Simulation summary

When rutile TiO2(100) (4.6 Å slab) is calculated with LDA, the ionisation energy is 8.30 eV. Experiment gives TiO2 (P42/mnm) an ionisation energy of 7.57 eV (single crystal, (001) face, UPS work function plus XPS valence-band edge). When ScTaSe2Te2 in P3m1 is calculated with r2SCAN+rVV10, the electronic DOS in a window of about ±0.4 eV centered on the Fermi energy is 0.498 states/eV per atom. When Al4CuPt in No. 97 is calculated with GGA-PBEsol, the electronic DOS in a window of about ±0.4 eV centered on the Fermi energy is 0.362 states/eV per atom. When Ge2SiC in No. 160 is calculated with LDA, the enthalpy of formation is 0.54 eV per atom. We ran MACE-MPA-0 (machine-learned potential) on Al3NP2 in Pm and found that its K0 is 105 GPa. When trigonal Te(0001) in No. 152 (6.0 Å slab) is calculated with PBEsol+D3, the ionisation energy is 5.65 eV. In the lab, Te (P3121) shows an ionisation energy of 4.9 eV (photoemission threshold). We ran GGA-PBEsol on Nd substituting for La in Mg3La in Fm-3m (1 in 8) (remark: doubtful) and found that its electronic DOS in a window of about ±0.4 eV centered on the Fermi energy is 0.683 states/eV per atom and its spin polarization around the Fermi energy is 26.42 %. When an Al(Au) center in Au in No. 225 (1 of 27 replaced) is calculated with GGA-PBE (remark: doubtful), the electronic DOS in a window of about ±0.4 eV centered on the Fermi energy is 0.252 states/eV per atom. When a N(O) center (site 2 of 6) in SnGa4SiO10 in No. 38 (5% N doping) is calculated with r²SCAN, the calculated highest occupied to lowest unoccupied eigenvalue gap is 1.254 eV. We ran HSE06@PBE on Pb3SnSe2Te2(100) in No. 12 (21.6 Å slab) and found that its ionisation energy is 4.08 eV. We ran LAK on a V(Zn)^{0} center in ZnMg2O3 in No. 164 (24-atom supercell under +3% (0001) biaxial strain ({111} of the parent cubic lattice)) and found that its total spin moment per cell is 2 Bohr magnetons and its largest local spin magnetic moment μ_spin is 0.202 Bohr magnetons. When α-Zr(10-10) in No. 194 (11.0 Å slab) is calculated with GGA-PBEsol, the average nearest-neighbour interatomic distance is 3.107 Å, the geometric slab thickness excluding atomic radii is 8.948 Å and the minimum interatomic distance is 3.078 Å. We ran PBE+D3(BJ) on 1T-HfSe2 in P-3m1 and found that its atomic volume is 24.2 Å^3/atom. When an In(Pb) center in Cu3Au-type Pb3Na (16.7% In doping) is calculated with r²SCAN, the electronic DOS in a window of about ±0.4 eV centered on the Fermi energy is 0.428 states/eV per atom. We ran PBE+D3(BJ) on a Bi(Ge) center in Zn2SiGeAs4 in No. 82 (1 of 4 replaced) (remark: doubtful) and found that its total spin moment per cell is 0.000 Bohr magnetons and its largest local spin magnetic moment μ_spin is 0.000 Bohr magnetons. When BaMg2N2 in P2/m is calculated with GGA-PBE, the minimum interatomic distance is 2.009 Å.